{"compound": "CsRb2VTe4", "space_group": "Pnma", "system": "temperature: 300, mass of: Rb, mass: 132.9", "method": "Boltzmann equation in r²SCAN+rVV10, with Rb's mass set to 132.9", "directionally averaged κL at 300 K from the r2SCAN phonon BTE with one element's mass altered [W/mK]": 0.26, "maximum directional κL at 300 K from the r2SCAN phonon Boltzmann transport equation with one element's mass modified [W/mK]": 0.27, "κ_lat along the lowest-conductivity axis (T = 300 K, BTE, r²SCAN, mass of one atomic species changed) [W/mK]": 0.25, "lattice thermal conductivity anisotropy κ_max/κ_min at 300 K with one element's mass changed (BTE, r2SCAN)": 1.07, "mean phonon thermal conductivity of the isotopically pure crystal at 300 K from the Boltzmann transport equation in r2SCAN, with the mass of one element altered [W/mK]": 0.26, "r²SCAN BTE mode-averaged phonon linewidth normalized by frequency at 300 K with mass substitution on one element [%]": 5.00}
{"compound": "Cu3InO6", "space_group": "Cmmm", "method": "r²SCAN+U", "ρ_calc [g/cm3]": 6.40, "signed distance to the hull of all other phases (positive above) [meV per atom]": 112}
{"compound": "delafossite CuFeO2", "space_group": "R-3m", "method": "r²SCAN+U, with HSE06's ε∞", "maximum phonon frequency ω_max at Γ (with NAC) [cm-1]": 706}
{"compound": "Na4Mg2CrSiO8", "space_group": "P1", "system": "element: Cr", "method": "PBEsol+U+V", "mean Hubbard parameter U from linear-response calculations [eV]": 6.11, "average metal–ligand intersite Hubbard V from linear response [eV]": 1.70, "PBEsol+U+V d-orbital weight at the VBM [%]": 32}
{"compound": "Zr3TiSn4O12", "space_group": "R3m", "system": "(11-20) face", "method": "r2SCAN meta-GGA", "surface energy [J/m^2]": 1.48}
{"compound": "orthorhombic LiGaS2", "method": "HSE06 hybrid DFT", "theoretical minimum direct band gap [eV]": 4.23, "ρ_calc [g/cm3]": 2.90, "signed distance to the hull of all other phases (positive above) [meV per atom]": -107, "measured": "band gap 4.15 eV (orthorhombic Pna21, single crystal, optical absorption), density 2.94 g/cm³ (calculated X-ray density)"}
{"compound": "alpha-Zr", "space_group": "P6_3/mmc", "system": "(10-13) face", "method": "r²SCAN+D4", "surface energy [J/m^2]": 1.96, "measured": "Zr (α (hcp), P63/mmc): mean surface energy 1.9 J/m²"}
{"compound": "Y2TcRuBeB3", "space_group": "Pc", "system": "(10-1) face", "method": "r2SCAN meta-GGA", "surface energy [J/m^2]": 2.02}
{"compound": "CoFeSe2", "space_group": "P-4m2", "method": "HSEsol", "net magnetization [μB per atom]": 0.00}
{"compound": "KZnAs", "space_group": "P6_3/mmc", "method": "r²SCAN+rVV10", "ρ_calc [g/cm3]": 3.87, "signed distance to the hull of all other phases (positive above) [meV per atom]": -100, "cohesive energy (E_coh) [eV atom⁻¹]": 2.48}
{"compound": "Ti2WRe5", "space_group": "R-3m", "system": "(10-10) surface", "method": "r2SCAN meta-GGA", "surface energy [J/m^2]": 3.49}
{"compound": "PbGaAlO4", "space_group": "Cc", "system": "temperature: 300", "method": "Boltzmann equation in PET-MAD, on a structure that the potential relaxed and DFT didn't", "wave-like tunneling fraction of κL at 300 K from the Boltzmann transport equation with a machine learning potential [%]": 26.10, "four-phonon scattering fraction for heat-carrying phonons at 300 K (BTE, MLIP) [%]": 18.0, "MFP below which phonons contribute 50% of κ_lat at 300 K (ML potential, BTE) [nm]": 3.5, "κL along a at 300 K (MLIP, BTE) [W/mK]": 1.23, "lattice contribution to the thermal conductivity along b at 300 K (Boltzmann transport, ML interatomic potential) [W/mK]": 1.43, "κL along c at 300 K (MLIP-BTE) [W/mK]": 0.99}